{"formula": "Hf2Sn", "sg": "No. 139", "xc": "N12", "V/N [Å³ per atom]": 21}
{"formula": "In4AlP5", "sg": "No. 44", "xc": "DFT-r2SCAN", "V/N [Å³ per atom]": 25}
{"formula": "Ca3Zn", "sg": "No. 221", "xc": "r2SCAN+SOC", "V/N [Å³ per atom]": 32}
{"formula": "WMo8", "sg": "No. 139", "case": "(100) in-plane biaxial strain of +1.2%", "xc": "DFT-PBEsol", "V/N [Å³ per atom]": 16}
{"formula": "LaYGaIn", "sg": "No. 216", "xc": "OFR2", "V/N [Å³ per atom]": 26}
{"formula": "B2 PdIn", "case": "+1.5% [111] uniaxial strain", "xc": "LDA+SOC", "V/N [Å³ per atom]": 17}
{"formula": "LaEr2NC2", "sg": "No. 164", "xc": "DFT-r2SCAN", "V/N [Å³ per atom]": 16}
{"formula": "Li5BiF8", "sg": "C2/m", "xc": "DFT-PBEsol", "remark": "doubtful: it relaxed to a cell whose proportions differ from the given one's by over 8%", "V/N [Å³ per atom]": 11}
{"formula": "AgAlS2", "sg": "P3m1", "case": "+0.75% biaxial strain in the (11-20) plane", "xc": "DFT-PBEsol", "V/N [Å³ per atom]": 18, "lab value": "unstrained AgAlS2 (P3m1): volume 18.14 Å³/atom (diffraction)"}
{"formula": "CuSe2", "sg": "P63/mmc", "xc": "rev-vdW-DF2", "V/N [Å³ per atom]": 21, "lab value": "CuSe2 (Pnnm): volume 20.40 Å³/atom (diffraction)"}
{"formula": "CdZn3Se4", "sg": "No. 160", "case": "(11-20) in-plane biaxial strain of -1.2%", "xc": "DFT-HSE06", "V/N [Å³ per atom]": 24}
{"formula": "Ni3Pb", "sg": "No. 139", "xc": "AM05", "V/N [Å³ per atom]": 13}
{"formula": "WMo2Co2", "sg": "No. 107", "xc": "DFT-r2SCAN", "V/N [Å³ per atom]": 14}
{"formula": "antimony(III) fluoride (SbF3)", "sg": "No. 40", "case": "at 2 GPa", "xc": "PET-OMAD-S+D3(BJ) (machine-learned potential)", "remark": "doubtful: it relaxed to a cell whose proportions differ from the given one's by over 8%", "V/N [Å³ per atom]": 14, "lab value": "SbF3 (Ama2) at ambient pressure: volume 16.76 Å³/atom (diffraction)"}
{"formula": "Sc2RuZn2", "sg": "No. 139", "xc": "DFT-r2SCAN", "V/N [Å³ per atom]": 17}
{"formula": "antifluorite Mg2Ge", "sg": "Fm-3m", "xc": "DFT-PBEsol", "V/N [Å³ per atom]": 21}